Simulation summary

Calculations on cubic CsPbBr3 (Pm-3m) with GW (G0W0 from LDA) yield a theoretical lowest direct band-gap energy E_dir of 2.631 eV.
With HSE06 hybrid DFT, we obtain for ordered ZnS0.6Se0.4 (No. 160) (1 GPa) a theoretical lowest direct band-gap energy E_dir of 2.799 eV.
Calculations on YBiSbO4Br (No. 139) (under biaxial strain of +1.5% in the (001) plane, other dimensions fixed) with HSE06@PBE yield a theoretical lowest direct band-gap energy E_dir of 2.513 eV.
With HSE06@PBE, we obtain for Hg3AsSe4I (P63mc) a theoretical lowest direct band-gap energy E_dir of 2.102 eV.
Calculations on Hf2Si3C5 (No. 160) (under biaxial strain of +3% in the (0001) plane, other dimensions fixed) with DFT (PBE) yield a theoretical lowest direct band-gap energy E_dir of 1.047 eV.
Calculations on BaPI (No. 9) (biaxial ε∥ = -1.2%, (100) plane) with HSE06@PBE yield a theoretical lowest direct band-gap energy E_dir of 0.812 eV.
With HSE06@PBE, we obtain for Tl2Ga2SSe3 (No. 156) (remark: doubtful: the gap is so narrow that the bands may be crossed or inverted) a theoretical lowest direct band-gap energy E_dir of 0.152 eV.
Calculations on ordered WS1.75Se0.25 (No. 156) (2 GPa) with DFT-LDA yield a theoretical lowest direct band-gap energy E_dir of 1.453 eV.
With GW (G0W0 from PBE), we obtain for 2H-tin(IV) sulfide (biaxial ε∥ = +0.5%, (0001) plane) a theoretical lowest direct band-gap energy E_dir of 2.412 eV. In experiments on unstrained SnS2 (P-3m1), the smallest direct gap is 2.88 eV (optical measurement).
With GW (G0W0 from PBE), we obtain for WZ aluminum arsenide (biaxial ε∥ = -3%, (10-10) plane) a theoretical lowest direct band-gap energy E_dir of 2.229 eV. Experiment gives unstrained AlAs (zinc blende, F-43m) a smallest direct gap of 3.03 eV (300 K).
With HSE06@PBE, we obtain for SnSi2O6 (No. 21) (biaxial ε∥ = +3%, (001) plane) a theoretical lowest direct band-gap energy E_dir of 5.148 eV.
Calculations on vanadyl arsenate (VAsO5) (No. 2) (biaxial ε∥ = +3%, (001) plane) with DFT-LDA yield a theoretical lowest direct band-gap energy E_dir of 1.220 eV.
Calculations on 3C-SiC (F-43m) with r2SCAN meta-GGA yield a theoretical lowest direct band-gap energy E_dir of 5.047 eV. Experiment gives SiC (F-43m) a smallest direct gap of 6.0 eV (3C, 298 K).
Calculations on BaSrHfTiO6 (No. 25) with LDA+U yield a theoretical lowest direct band-gap energy E_dir of 2.800 eV.
With HSE06 hybrid DFT, we obtain for AuAlS2 (No. 164) a theoretical lowest direct band-gap energy E_dir of 2.191 eV.
With DFT (PBE), we obtain for cobalt metastannate (CoSnO3) (No. 148) (remark: not the ground state; doubtful: the gap is so narrow that the bands may be crossed or inverted) a theoretical lowest direct band-gap energy E_dir of 0.161 eV.
Calculations on Hg3SO6 (No. 152) (biaxial ε∥ = -1.2%, (0001) plane) with DFT-LDA yield a theoretical lowest direct band-gap energy E_dir of 1.078 eV.
Calculations on KBiTi2O6 (No. 123) with DFT (PBEsol) yield a theoretical lowest direct band-gap energy E_dir of 2.255 eV. In the lab, K0.5Bi0.5TiO3 (alloy, P4mm) shows an optical gap of 3.01 eV (ceramic, direct, (αhν)^2 plot, UV-visible Tauc plot).
Calculations on LiInO2 (P41212) with DFT-LDA yield a theoretical lowest direct band-gap energy E_dir of 1.677 eV.
Calculations on ordered Mg0.25Zn0.75S (No. 215) (under biaxial strain of -1.5% in the (111) plane, other dimensions fixed) with HSE06@PBE yield a theoretical lowest direct band-gap energy E_dir of 3.478 eV. As measured, Mg0.25Zn0.75S (alloy, P63mc) has a band gap of 3.95 eV (film, 300 K, optical transmission).
With DFT (PBE), we obtain for SrAl2ZrO6 (No. 44) (3 GPa) a theoretical lowest direct band-gap energy E_dir of 3.488 eV.
Calculations on zirconium tetraiodide (ZrI4) (No. 215) (biaxial ε∥ = +2%, (001) plane) with PBE0@PBE yield a theoretical lowest direct band-gap energy E_dir of 4.661 eV.
Calculations on BaPbSn2O6 (No. 123) (ε_[110] = -2%, uniaxial) with HSE06@PBE yield a theoretical lowest direct band-gap energy E_dir of 3.099 eV.
With PBE0@PBE, we obtain for ordered Ga0.5Al0.5Sb (No. 8) a theoretical lowest direct band-gap energy E_dir of 1.537 eV.
With HSE06 hybrid DFT, we obtain for calcium tin oxide (CaSnO3) (No. 221) (cell parameters taken from CaTiO3) a theoretical lowest direct band-gap energy E_dir of 6.040 eV.
With DFT (PBEsol), we obtain for Sc2GaAlN4 (No. 160) a theoretical lowest direct band-gap energy E_dir of 1.397 eV.
Calculations on gallium niobate (GaNbO4) (No. 65) (biaxial ε∥ = +0.5%, (001) plane) with DFT (PBEsol) yield a theoretical lowest direct band-gap energy E_dir of 1.525 eV.
With HSE06@PBE, we obtain for Sn2HfGeN4 (No. 8) (ε = +2.25% along [100], all other strain components zero) a theoretical lowest direct band-gap energy E_dir of 2.407 eV.
With SCAN, we obtain for Ge2HfTiO6 (No. 225) a theoretical lowest direct band-gap energy E_dir of 1.955 eV.
With HSE06@PBE, we obtain for K2Be2AsP (No. 187) a theoretical lowest direct band-gap energy E_dir of 1.781 eV.
With GW (G0W0 from PBEsol), we obtain for Si5Ge3 (P-43m) (-0.75% uniaxial strain along [110]) a theoretical lowest direct band-gap energy E_dir of 0.802 eV.
With HSE06@PBE, we obtain for ordered CdSe0.5Te0.5 (No. 156) a theoretical lowest direct band-gap energy E_dir of 0.797 eV.